DFT results

According to DFT (r2SCAN), Zn2BaF7 (Cmmm) has an atomic volume of 13.1 Å3/atom.

According to DFT (r2SCAN), Pd4Y3Ge4 (Immm) has an atomic volume of 18.7 Å3/atom.

At the DFT (r2SCAN) level, RbAuI4O12 (C2) shows an atomic volume of 16.7 Å3/atom. When it is measured, the volume is 16.34 Å³/atom (293 K, diffraction).

At the DFT (r2SCAN) level, AlGa2AgY (I-4m2) shows an atomic volume of 18.9 Å3/atom.

At the DFT (r2SCAN) level, IrAgO4 (P-1) shows an atomic volume of 12.6 Å3/atom.

According to DFT (r2SCAN), LiMg3Rh2 (P-3m1) has an atomic volume of 15.5 Å3/atom.

According to DFT (r2SCAN), AgCuSc4 (F-43m) has an atomic volume of 20.5 Å3/atom.

According to DFT (r2SCAN), La2BiNF (I-4m2) has an atomic volume of 24.0 Å3/atom.

At the DFT (r2SCAN) level, IrCeSi2 (Cmcm) shows an atomic volume of 18.6 Å3/atom.

According to DFT (r2SCAN), Ti3Ru2Rh (P4/mmm) has an atomic volume of 14.5 Å3/atom.

According to DFT (r2SCAN), Ba2Mg4GaSn3 (P-4m2) has an atomic volume of 28.5 Å3/atom.

According to r²SCAN+rVV10, Cs3Pb2I2Cl5 (I4/mmm) has an atomic volume of 39.4 Å3/atom.

At the DFT (r2SCAN) level, NbPdPt (Pmmm) shows an atomic volume of 15.7 Å3/atom.

At the r²SCAN+U level, Al3CoO6 (R3) shows an atomic volume of 8.5 Å3/atom.

At the r²SCAN+rVV10 level, SnScRbCl6 (P312) shows an atomic volume of 31.8 Å3/atom.

At the DFT (r2SCAN) level, NbNi2Rh6 (C2/m) shows an atomic volume of 13.5 Å3/atom.